crystal  symmetry  theory  result  experimental value
F6InSc  R-3  r2SCAN0  calculated direct gap E_g^dir 9.82 eV; theoretical density 3.58 g/cm3; energy relative to competing phases 1 meV/atom  -
N4WZn3  Pnma  hybrid DFT (HSE06)  calculated direct gap E_g^dir 3.66 eV; calculated SOC-corrected band gap 3.56 eV; theoretical density 7.13 g/cm3; energy relative to competing phases 34 meV/atom  N4WZn3 (Pmn21): band gap = 4.0 eV (powder, diffuse reflectance)
Ga4SbAs2P  Pmn21  hybrid DFT (HSE06)  calculated direct gap E_g^dir 1.38 eV; calculated SOC-corrected band gap 1.25 eV  -
CIn2O5  Pbam  hybrid DFT (HSE06)  calculated direct gap E_g^dir 3.61 eV; calculated SOC-corrected band gap 3.48 eV  -